{"compound": "orthorhombic NiSc4N4H", "space_group": "Immm", "method": "DFT-r2SCAN", "mass density [g/cm^3]": 4.66, "energy relative to the most stable decomposition products [meV per atom]": 36, "E_coh [eV atom⁻¹]": 5.94, "Fermi-level density of states [per eV per atom]": 0.11}
{"compound": "tetragonal MgGa2SiN4", "space_group": "I-42m", "system": "temperature: 300", "method": "Boltzmann equation in the hybrid HSE06", "κl,avg (HSE06, T = 300 K) [W m-1 K-1]": 87.5, "κL along the lowest-κ direction at 300 K (HSE06, BTE) [W m-1 K-1]": 82.01, "lattice thermal conductivity anisotropy ratio κ_max/κ_min at 300 K (BTE, HSE06)": 1.10, "mode-averaged relative phonon linewidth ⟨Γ/ω⟩ (HSE06 + BTE, 300 K) [%]": 0.37, "κC/(κP + κC) at 300 K (phonon BTE, HSE06) [%]": 0.17}
{"compound": "TcI3", "space_group": "Pmmn", "system": "scheme: MBD-FI, parts: chains", "method": "HSE06+TS (on r2SCAN+rVV10's structures)", "inter-chain binding energy per unit length in HSE06 with the TS-vdW correction [meV/Å]": 211}
{"compound": "monoclinic OsIrZnGa3", "space_group": "C2", "system": "temperature: 300", "method": "Boltzmann equation in PET-MAD, on a structure that the potential relaxed and DFT didn't", "orientationally averaged κph at T = 300 K from the BTE with MLIP force constants [W m-1 K-1]": 4.33, "largest eigenvalue of the κl tensor at 300 K (MLIP + BTE) [W m-1 K-1]": 4.78, "phonon thermal conductivity κph in the direction where it is lowest, from the Boltzmann equation with an ML potential at 300 K [W m-1 K-1]": 3.48, "max-to-min anisotropy ratio of the phonon thermal conductivity at 300 K from BTE calculations with a machine-learned force field": 1.37, "direction-averaged LTC in the isotopically pure limit at 300 K (MLP-based phonon BTE) [W m-1 K-1]": 4.36, "mean relative phonon linewidth at 300 K (BTE, machine-learning potential) [%]": 1.60}
{"compound": "monoclinic Sc4SnS8", "space_group": "C2/m", "method": "DFT-r2SCAN", "V/N [Å^3/atom]": 22.4}
{"compound": "tetragonal ZrNb3O", "space_group": "P4/nmm", "method": "DFT-r2SCAN", "net spin moment [μB per atom]": 0.00}
{"compound": "rhombohedral MgZnS2", "space_group": "R3m", "method": "DFT-r2SCAN", "bulk modulus B [GPa]": 68}
{"compound": "rhombohedral GaAl3O6", "space_group": "R3", "method": "DFT-r2SCAN", "E_form [eV atom⁻¹]": -3.00}
{"compound": "VSbO4", "space_group": "C2/c", "system": "carriers: holes", "method": "DFT-HSE06", "hole mass mh along the lowest-mass direction with the HSE06 hybrid functional [mₑ]": 0.52, "HSE06 hole effective mass along the heaviest direction [mₑ]": 4.57, "assured hole DOS mass mdh calculated with the HSE06 hybrid functional [mₑ]": 2.49, "valence-band Nv*K* at the HSE06 level": 6.6, "assured valence-band Fermi surface complexity factor Nv*K* from HSE06": 3.5, "minimum vertical separation between the two highest valence bands near the VBM (HSE06) [eV]": 0.84}
{"compound": "rhombohedral AgPa3N4S2", "space_group": "R3m", "method": "HSE06, of the electrons alone, at long wavelengths", "birefringence δ": 0.025, "index of refraction": 2.839}
{"compound": "triclinic PbReO4F", "space_group": "P-1", "method": "DFT-HSE06", "calculated minimum direct band gap [eV]": 4.46, "calculated band-gap energy (incl. SOC) [eV]": 4.30}
{"compound": "Fe4RuSi5", "space_group": "R-3m", "method": "DFT-r2SCAN", "V/N [Å^3/atom]": 10.7}
{"compound": "cubic Hf3Bi", "space_group": "Pm-3n", "method": "r2SCAN, with independent particles", "k (film, λ = 193 nm)": 2.36, "film refractive index at 193 nm": 1.73, "thickness for OD 3 at 193 nm [nm]": 45}
{"compound": "L11 CoPt", "space_group": "R-3m", "system": "compare: mixture", "method": "LDA against the same mixture relaxed again", "energy above the competing phase assemblage in the local-density approximation [meV per atom]": 82}
{"compound": "hexagonal SiP", "space_group": "P63/mmc", "system": "start: r²SCAN", "method": "GW (G0W0 from r2SCAN)", "calculated band gap Eg [eV]": 1.16, "lab value": "SiP (Cmc21): band gap 1.71 eV"}
{"compound": "CuTaO3", "space_group": "R-3c", "method": "DFT-HSE06", "highest zone-centre vibrational wavenumber from HSE06, excluding the LO shift [cm⁻¹]": 893, "integrated molar absorption coefficient of the strongest IR line at the HSE06 level [km/mol per formula unit]": 1868, "volume-normalized sum of all IR mode intensities calculated with HSE06 [km/mol per Å³]": 149.23, "fraction of the total IR intensity in the strongest line (HSE06) [%]": 23, "HSE06 frequency of the most intense IR mode [cm⁻¹]": 303}